PBEsol+D3(BJ)+SOC gives tetragonal ordered Cd0.5Zn0.5S [No. 115] (at 0.5 gigapascals) a directional harmonic mean hole mass ⟨1/mh*⟩⁻¹ of 0.347 m0.

r2SCAN gives zinc blende BP [No. 216] (-3% isotropic strain within the (111) plane) a directional harmonic mean hole mass ⟨1/mh*⟩⁻¹ of 0.265 m0.

RPBE gives cubic BN (at 2 gigapascals) a directional harmonic mean hole mass ⟨1/mh*⟩⁻¹ of 0.533 m0.

mBJ gives tetragonal ordered Sn0.5Si0.5O2 [No. 82] (remark: doubtful) a directional harmonic mean hole mass ⟨1/mh*⟩⁻¹ of 7.001 m0.

PBEsol gives greenockite (CdS) (at 1.5 gigapascals) a directional harmonic mean hole mass ⟨1/mh*⟩⁻¹ of 0.322 m0, a VRH shear modulus G of 16.13 GPa, a Young's modulus E in the Hill approximation of 44.86 GPa, a c11 of 91.03 GPa and a c12 of 60.40 GPa. Experimentally, CdS (P63mc) at ambient pressure has a hole mass of 0.8 m_e (300 K), a shear modulus of 15 GPa, a Young's modulus of 45 GPa and a C11 of 90.7 GPa. Experimentally, CdS (hexagonal, P63mc) at ambient pressure has a C12 of 53.2 GPa (single crystal, constant electric field).

PBE gives B3 BeSe a directional harmonic mean hole mass ⟨1/mh*⟩⁻¹ of 0.361 m0, a VRH shear modulus G of 53.41 GPa, a Young's modulus E in the Hill approximation of 129.7 GPa, a c11 of 127.7 GPa and a c12 of 49.67 GPa.

PBE+D3(BJ) predicts that rock salt AgCl (at 4 gigapascals) has a directional harmonic mean hole mass ⟨1/mh*⟩⁻¹ of 0.637 m0.

PBEsol predicts that 2H-ScCuO2 [No. 194] (remark: doubtful) has a directional harmonic mean hole mass ⟨1/mh*⟩⁻¹ of 1.999 m0.

AM05 gives ZnSe (+1.5% isotropic strain within the (001) plane) a directional harmonic mean hole mass ⟨1/mh*⟩⁻¹ of 0.226 m0, a strain energy per atom of 2.187 meV atom⁻¹ and an average of the two in-plane principal stresses (tension taken as positive) of 0.981 GPa. In experiments on unstrained ZnSe (zincblende, F-43m), the hole mass is 0.6 m_e (300 K).

PBEsol gives rhombohedral ordered In0.5Al0.5N [No. 160] (-3% isotropic strain within the (0001) plane) a directional harmonic mean hole mass ⟨1/mh*⟩⁻¹ of 0.340 m0, a VRH shear modulus G of 74.99 GPa, a Young's modulus E in the Hill approximation of 198.9 GPa, a c11 of 315.3 GPa and a c12 of 133.8 GPa.

PBEsol gives GaP (+1.2% isotropic strain within the (001) plane) a directional harmonic mean hole mass ⟨1/mh*⟩⁻¹ of 0.197 m0, a VRH shear modulus G of 52.39 GPa, a Young's modulus E in the Hill approximation of 129.0 GPa, a strain energy per atom of 2.404 meV atom⁻¹ and an average of the two in-plane principal stresses (tension taken as positive) of 1.548 GPa. In the lab, unstrained GaP (F-43m) shows a shear modulus of 56.5 GPa and a Young's modulus of 142 GPa. In the lab, unstrained GaP (sphalerite, F-43m) shows a hole mass of 0.67 m_e.

optB88-vdW gives trigonal HfSiC2 [No. 156] (+1.6% isotropic strain within the (0001) plane) a directional harmonic mean hole mass ⟨1/mh*⟩⁻¹ of 2.281 m0, a strain energy per atom of 5.316 meV atom⁻¹ and an average of the two in-plane principal stresses (tension taken as positive) of 3.743 GPa.

PBE gives NaCl-type NaI a directional harmonic mean hole mass ⟨1/mh*⟩⁻¹ of 0.814 m0, a VRH shear modulus G of 8.33 GPa, a Young's modulus E in the Hill approximation of 21.11 GPa, a c11 of 29.58 GPa and a c12 of 7.92 GPa. When NaI (Fm-3m) is measured, the shear modulus is 8.59 GPa, the Young's modulus is 22 GPa, the C11 is 29.31 GPa (single crystal, 293 K, ultrasonic) and the C12 is 8.8 GPa (295 K).

PBE+D3 predicts that sphalerite (ZnS) (uniaxially strained by -1% along [110]) has a directional harmonic mean hole mass ⟨1/mh*⟩⁻¹ of 0.381 m0, a strain energy per atom of 0.584 meV atom⁻¹ and a uniaxial tensile stress (negative in compression) of -1.041 GPa. When unstrained ZnS (zincblende, F-43m) is measured, the hole mass is 0.59 m_e (300 K).

PBEsol gives trigonal YAlN2 [No. 156] (+1% isotropic strain within the (0001) plane) (remark: doubtful) a directional harmonic mean hole mass ⟨1/mh*⟩⁻¹ of 2.659 m0.

GLLB-SC gives cubic BAs (at 10 gigapascals) a directional harmonic mean hole mass ⟨1/mh*⟩⁻¹ of 0.233 m0.